Simulation summary

compound, space group, system, theory, remark, formation energy [eV per atom], measured
cubic Rb2KInF6, #225, -, PBEsol, -, -2.73, -
tetragonal BaPbTi2O6, #123, -, MACE-MPA-0 (machine-learned potential), -, -2.83, -
tetragonal Hf2Rh, #140, -, revTPSS, doubtful: it includes the strain energy of another functional's geometry, -0.55, "Hf2Rh (Fd-3m): formation enthalpy = -201 kJ/mol, or -0.693 eV per atom (give or take 0.016)"
tetragonal In3As2Sb, #119, -, AM05, -, -0.15, -
rhombohedral Pb6SnS7, #148, -, rSCAN, doubtful: it includes the strain energy of another functional's geometry, -0.64, -
Na2Co2O3, P21/c, -, PBE+U, -, -1.43, -
monoclinic NaCoZr2H11, #12, -, LDA, -, -0.30, -
rock-salt AgBr, -, initial structure: rock salt, r2SCAN, -, -0.55, "formation enthalpy = -100.6 kJ/mol (rock-salt, 298 K)"
orthorhombic Ge5C3, #38, -, PBE, -, 0.87, -
hexagonal NbReSe4, #187, -, PBE+D3(BJ), -, -0.51, -
orthorhombic TaNbN2, #44, -, WC, doubtful: it includes the strain energy of another functional's geometry, -1.58, -
2H-SiC, P63mc, -, PBE, -, -0.27, "SiC (3C, F-43m): formation enthalpy = -62.7 kJ/mol (298 K)"
orthorhombic Bi4O4TeSe, #65, -, r2SCAN, -, -1.02, -
PbPtCo2O4, P2/m, -, RPBE, doubtful: it includes the strain energy of another functional's geometry, -0.67, -
cubic ScAgCdAl, #216, -, PET-OMat-S (machine-learned potential), -, -0.22, -
tetragonal Sr2GaTaO6, #127, -, SevenNet-l3i5 (machine-learned potential), -, -2.74, -
cubic KLaZr2O6, #225, -, r2SCAN, doubtful: it includes the strain energy of another functional's geometry, -3.43, -
rhombohedral ReSSe, #160, -, optB88-vdW, -, -0.27, -
tetragonal NiMo, #123, -, PBEsol, -, 0.00, -
ScCuCr2S4, P4/mmm, -, PET-OMat-S (machine-learned potential), -, -0.61, -
trigonal InGaP2, #156, -, PBE+D3, doubtful: it includes the strain energy of another functional's geometry, -0.30, -
monoclinic HfSn3O8, #10, -, SCAN, doubtful: it includes the strain energy of another functional's geometry, -2.38, -
In3AlAs4, Pmmm, -, PET-MAD-S 1.6 (machine-learned potential), -, 0.07, -
orthorhombic SnHfSiO6, #17, "P2221 ordering, 100% unlike pairs", revPBE, -, -2.23, -